First-principles data

| compound | space group | case | experimental value | method | remark | result |
|---|---|---|---|---|---|---|
| CuGeO₆Te | C2 | - | - | r2SCAN | - | magnetic moment per atom 0.0 μB per atom |
| In8Ge6O20(BO4)(PO4) | P1 | - | - | HSE06 | - | calculated bandgap 3.4 eV |
| cesium yttrium tin sulfide (CsY₄SnS₄) | R3̄m | - | - | r2SCAN | - | ρ_calc 4.71 g cm⁻³; energy relative to competing phases 59 meV/atom; energy of cohesion 5.12 eV/atom; DOS at EF 0.47 per eV per atom |
| (100) Ba₄Cu₅O₁₄Pm₂Ta surface | P4/mbm | - | - | r2SCAN | - | surface energy 1.2 J m⁻² |
| Ni9O14 | P-1 | - | - | r²SCAN+U | - | shear modulus μ 89 GPa; elastic modulus (E) 231 GPa |
| Tm3Rh2Ge2 | Pbcm | (100) surface | - | RPBE | - | ΔE_C (RPBE) 1.46 eV |
| K2TlIn9Ga6O24 | C2/m | (001) surface | - | r2SCAN | may be polar | surface energy 2.1 J m⁻² |
| AsMo₃Na₃Sb₂ | P2₁/m | spin-unpolarized | - | r²SCAN+rVV10 | - | mean atomic volume 23 Å3/atom |
| SbS | P-3m1 | - | - | r²SCAN+D4 | - | ρ_calc 4.90 g cm⁻³; energy relative to competing phases 81 meV/atom; DOS at EF 0.04 per eV per atom |
| Zr3Cd2B4 | P-3m1 | - | - | r²SCAN+rVV10 | - | ρ_calc 7.10 g cm⁻³; energy relative to competing phases 24 meV/atom; energy of cohesion 5.84 eV/atom; DOS at EF 0.22 per eV per atom |
| aluminum tantalum nitride (AlTa₃N₄) | P6₃/mmc | (101̄1) surface | - | PBEsol | - | surface energy 2.7 J m⁻² |
| LiMgInS3 | Imm2 | - | - | r²SCAN+rVV10 | - | magnetic moment per atom 0.0 μB per atom |
| thorium aluminum germanide (ThAl₂Ge₂) | P3̄m1 | (011̄2) surface | - | r2SCAN | - | surface energy 0.7 J m⁻² |
| Ni3V2O8 | P21/c | - | Ni3V2O8 (Kagome staircase, commensurate antiferromagnetic state, Cmce): band gap = 2.35 eV (single crystal, 1.6 K, optical absorption) | HSE06 | - | calculated bandgap 4.2 eV |
| K15MgIn15SnO32 | Cm | - | - | r2SCAN | - | bulk modulus B 94 GPa |
| Ni38TeO40 | Cm | - | - | r²SCAN+U | - | max. atomic moment 1.66 μ_B; Js 0.00 T; min(E_non-FM) − EFM -99 meV per magnetic atom |
| BaGeSi₃Sr | Pnma | start: r²SCAN | - | GW (G0W0@r²SCAN) | - | calculated bandgap 1.3 eV |
| Mg₅Pd₂Pt₄Hg intermetallic | P4/mmm | (001) surface | - | r2SCAN | - | adsorption energy of intact H₂S (r²SCAN) -0.29 eV |
| B₄Nb₃ReVW | Pm | - | - | r2SCAN | - | ρ_calc 10.55 g cm⁻³; energy relative to competing phases 41 meV/atom; energy of cohesion 7.10 eV/atom; DOS at EF 0.37 per eV per atom |
| actinium palladium silicide (Ac₂Pd₆Si) | P4mm | - | - | r2SCAN | - | formation energy -0.8 eV/atom |
| cobalt beryllium germanide (Co₃BeGe₂) | Amm2 | - | - | r2SCAN | - | magnetic moment per atom 0.0 μB per atom |
| (121̄) CaGaGeO₆Y surface | Pm | - | - | r2SCAN | - | surface energy 1.4 J m⁻² |
| tantalum tungsten nitride (Ta₃WN₄) | P6̄m2 | (404̄1) surface | - | PBEsol | - | surface energy 2.7 J m⁻² |
| lutetium scandium antimonide (LuScSb₂) | I4₁/amd | - | - | r²SCAN+rVV10 | - | magnetic moment per atom 0.0 μB per atom |
| sodium tin molybdenum selenide (NaSn₃₀MoSe₃₂) | Cm | - | - | HSE06 | - | calculated bandgap 1.0 eV |
| NiCu₂Be₃ intermetallic | P3̄m1 | - | - | r2SCAN | - | bulk modulus B 167 GPa |
| AsPZr | Pmma | - | - | r2SCAN | - | calculated bandgap 0.0 eV |
| strontium copper tantalum oxide (Sr₂Cu₃TaO₆) | P6₃/mcm | - | - | r2SCAN | - | mean atomic volume 16 Å3/atom |
| Na₅TlC₁₂(BH₄)₂ | P3̄m1 | - | - | r2SCAN | - | mean atomic volume 12 Å3/atom |
| PdAl2Br8 | C2/m | - | - | HSE06 | - | calculated bandgap 2.6 eV |
| (221) Gd₃NO₅Si surface | Cmc2₁ | - | - | r2SCAN | may be polar | surface energy 1.2 J m⁻² |
| lithium copper aluminum selenide (LiCuAl₂Se₄) | P222₁ | - | - | r²SCAN+rVV10 | - | magnetic moment per atom 0.0 μB per atom |